DFT results

formula & symmetry & case & theory & remark & result & experimental value \\
\hline
TiSi2O6 & C2 & -1% uniaxial strain along [010] & GGA-PBEsol & - & harmonic average of the effective mass of holes over crystal directions 2.734 m_0; strain energy 0.409 meV atom⁻¹; σ (uniaxial, tension positive) -0.464 GPa & - \\
ZrTiSe4 & P-4m2 & - & SevenNet-l3i5 (machine-learned potential) & - & E_form -0.95 eV/atom & - \\
NbTaLi₂O₆ & R3 & -1.5% biaxial strain in the (11-20) plane & GGA-PBEsol & - & harmonic average of the effective mass of holes over crystal directions 2.165 m_0; strain energy 4.522 meV atom⁻¹; ⟨σ∥⟩ (tension positive) -4.343 GPa & - \\
AgRbO & I4/mmm & -0.5% biaxial strain in the (001) plane & MACE-MPA-0+D3(BJ) (machine-learned potential) & - & V/N 24.4 Å³/atom & unstrained AgRbO (I4/mmm): volume = 23.74 Å³/atom (diffraction) \\
In2CO & R-3m & -1.6% uniaxial strain along [0001] & GGA-PBE & - & V/N 13.9 Å³/atom & - \\
GaAlPSb & P3m1 & - & GGA-PBE & - & V/N 25.2 Å³/atom & - \\
BiSbTe₃ & - & isolated sheet & vdW-DF-cx & doubtful & electron affinity (EA) 4.32 eV & - \\
Al₃GaEu & I4̄m2 & +1% biaxial strain in the (001) plane & GGA-PBEsol & - & perpendicular strain ε⊥ along the (001) normal -0.757 % & - \\